DFT results

| crystal | space group | case | expt. | functional | remark | result |
|---|---|---|---|---|---|---|
| Sn2Ta2O7 | Fd-3m | - | a = 10.48 Å (diffraction) | revPBE+D3 | - | lattice constant a 10.664 Å |
| half-Heusler TiCoSn | - | - | a = 5.997 Å (diffraction) | r2SCAN0 | - | lattice constant a 6.015 Å |
| rock-salt EuSe | - | - | ordered moment 6.96 μB (NaCl type, for Eu, extrapolated to 0 K) | BEEF-vdW | - | spin moment of Eu 6.86 μB |
| magnetite (Fe3O4) | Fd-3m | - | ordered moment 3.6 μB (single crystal, for Fe, 298 K, B (octahedral) site, possibly 1.2% Ti, room temperature uncertain) | PBEsol | - | spin moment of Fe 3.31 μB |
| empressite (AgTe) | - | - | volume 25.74 Å³/atom (diffraction) | B3LYP | it relaxed far from the starting structure | volume 33.1 Å³/atom |
| RbBO2 | R-3c | - | formation enthalpy -971 kJ/mol (298 K) | optB88-vdW | - | formation energy -2.48 eV/atom |
| Ta4AlC3 | P6_3/mmc | - | bulk modulus 261 GPa (powder, anvil cell compression) | SCAN | - | bulk modulus 254 GPa |
| LiNb3O8 | P2_1/c | - | a = 7.459, b = 5.034, c = 15.27 Å (crystal structure determination, on the paper's own axes) | r2SCANh | - | lattice constant a 7.468 Å; lattice constant b 5.012 Å; lattice constant c 15.288 Å; cell angle β 107.32 degrees |
| CoCO3 | R-3c | - | bulk modulus 125 GPa | r2SCAN+D3 | D3 may have made this false | bulk modulus 140 GPa |
| rock-salt KI | - | - | KI (Fm-3m): highest zone-centre phonon 101 cm⁻¹ (film, far-infrared transmission) | r2SCAN+D4 | without LO-TO splitting | highest zone-center phonon frequency 105 cm-1 |
| FeSO4 | Pnma | - | volume 11.81 Å³/atom (293 K, diffraction) | PBE | - | volume 12.3 Å³/atom |
| vacancy-ordered double perovskite Cs2TeBr6 | Fm-3m | after r2SCAN+rVV10 structural relaxation | optical gap 2.2 eV (optical) | r2SCANh | - | calculated band gap 2.57 eV |
| B2 ScIr | - | - | volume 16.48 Å³/atom (diffraction) | BEEF-vdW | - | volume 16.9 Å³/atom |
| calciotantite (CaTa4O11) | - | r²SCAN-relaxed geometry | band gap 4.4 eV (powder) | HSE06 | - | calculated band gap 5.15 eV |
| Na2Ta4O11 | R-3c | - | - | vdW-DF3-opt2 | - | formation energy -2.93 eV/atom |
| Ba | Im-3m | - | shear modulus 4.86 GPa, Young's modulus 13 GPa (bcc), Poisson's ratio 0.28 (bcc), C11 12.6 GPa (single crystal), C12 8 GPa (single crystal) | rev-vdW-DF2 | - | isotropic shear modulus 6.07 GPa; isotropic Young's modulus 14.9 GPa; isotropic Poisson's ratio 0.232; elastic constant C11 12.5 GPa; elastic constant C12 7.7 GPa; elastic constant C13 7.7 GPa |
| HoIr | Pm-3m | - | formation enthalpy -161 kJ/mol (298 K, high temperature calorimetry) | vdW-DF3-opt2 | - | formation energy -0.90 eV/atom |
| layered Cs3Sb2I9 | - | - | - | vdW-DF-cx | - | formation energy -0.92 eV/atom |
| L12 Cu3Au | Pm-3m | - | C11 187 GPa (L1_2, single crystal, 298 K), C12 138.3 GPa (fcc, single crystal, ordered); Cu3Au (fcc, Fm-3m): Young's modulus 114.74 GPa (polycrystal) | vdW-DF2 | - | isotropic shear modulus 23.3 GPa; isotropic Young's modulus 64.7 GPa; isotropic Poisson's ratio 0.388; elastic constant C11 115 GPa; elastic constant C12 87.2 GPa; elastic constant C13 87.2 GPa |
| Cr2O3 | R-3c | - | electronic permittivity 6.5 (square of refractive index) | PBE+U | - | electronic permittivity 6.46 |
| Li2MoO4 | R-3 | - | volume 13.49 Å³/atom (150 K, diffraction) | SCAN | - | volume 13.3 Å³/atom |
| zircon-type YbVO4 | - | - | - | HSEsol | - | spin moment of Yb 0.99 μB |
| chalcopyrite AgGaSe2 | I-42d | - | a = 5.97 Å (chalcopyrite, X-ray diffraction) | vdW-DF-cx | - | lattice constant a 5.961 Å; lattice constant c 11.094 Å |
| SrBi2O6 | P-31m | - | a = 5.541, c = 5.34 Å (diffraction) | optB88-vdW | - | lattice constant a 5.644 Å; lattice constant c 5.323 Å |
| Gd2CuO4 | I4/mmm | - | a = 3.892, c = 11.878 Å (diffraction) | revPBE | - | lattice constant a 3.936 Å; lattice constant c 12.080 Å |
| beta-Nb3Br8 | - | - | - | revTPSS | it relaxed far from the starting structure | net magnetic moment 0.00 μB/atom |
| Y3Fe5O12 garnet | - | - | ordered moment 3.75 μB (garnet, for Fe, octahedral (a) site, polarized neutron diffraction) | PBE+U | - | spin moment of Fe 3.87 μB |
| rutile GeO2 | P42/mnm | - | volume 9.22 Å³/atom (diffraction) | SCAN | - | volume 9.3 Å³/atom |
| antifluorite K2Te | - | - | - | r2SCAN+rVV10 | - | formation energy -1.21 eV/atom |
| Rb2Cu2TiS4 | P4_2/mcm | - | volume 22.95 Å³/atom (153 K, diffraction) | AM05 | - | volume 22.8 Å³/atom |
| trigonal Li2ZrF6 | - | - | - | PBE+D3 | - | highest phonon at Γ with LO-TO splitting 614 cm⁻¹ |
| K3Ta2AsS11 | Cc | - | - | BLYP | it relaxed far from the starting structure | lattice constant a 15.066 Å; lattice constant b 13.433 Å; lattice constant c 10.017 Å; cell angle β 98.58 degrees |